Task: estimate the rev-vdW-DF2 result for VPtSe3Te (space group #8).
Answer: mean atomic volume 22 Å³/atom

Q: What does GGA-PBEsol give for MnFeNi4Ga2 (space group #123)?
A: The mean atomic volume is 11 Å³/atom.

Measurements on SnAu (P63/mmc) find a volume of 22.35 Å³/atom (diffraction).
Task: estimate the LDA result for delta-SnAu.
Answer: mean atomic volume 22 Å³/atom

In the lab, NiTe (P63/mmc) shows a volume of 18.15 Å³/atom (diffraction).
Q: What does r²SCAN give for nickel monotelluride (NiTe) (space group #87)?
A: The mean atomic volume is 20 Å³/atom.

Q: What does r²SCAN+D3(BJ) give for 1T-vanadium(IV) sulfide (space group #164)?
A: The mean atomic volume is 17 Å³/atom.

Task: estimate the HISS result for Ir5Pd (space group #123).
Answer: mean atomic volume 14 Å³/atom

Experiment gives unstrained NbS (P-6m2) a volume of 15.55 Å³/atom (diffraction).
Q: What does r²SCAN+rVV10+SOC give for niobium(II) sulfide (NbS) (space group #187) ((10-10) biaxial strain, ε = -1%)?
A: The mean atomic volume is 15 Å³/atom.

In experiments on CrPt3 (Pm-3m), the volume is 14.52 Å³/atom (diffraction).
Q: What does r²SCAN give for CrPt3 (space group #139) (all spins aligned parallel)?
A: The mean atomic volume is 15 Å³/atom.

In the lab, unstrained SrCuSeF (P4/nmm) shows a volume of 18.25 Å³/atom (diffraction).
Task: estimate the LDA result for SrCuSeF (space group #129) ((001) biaxial strain, ε = +1.5%).
Answer: mean atomic volume 17 Å³/atom

Q: What does MACE-MPA-0 (machine-learned potential) give for Nb2MnIn (space group #123) ((001) biaxial strain, ε = -1.5%)?
A: The mean atomic volume is 17 Å³/atom.

Task: estimate the PET-OMAD-S (machine-learned potential) result for In4P3Bi (space group #121).
Answer: mean atomic volume 28 Å³/atom

Experiment gives C18H10Cl2 (P-1) at ambient pressure a volume of 10.80 Å³/atom (293 K, diffraction).
Q: What does r²SCAN+D3(BJ) give for C18H10Cl2 (space group #2) (under 3 GPa pressure)?
A: The mean atomic volume is 9 Å³/atom.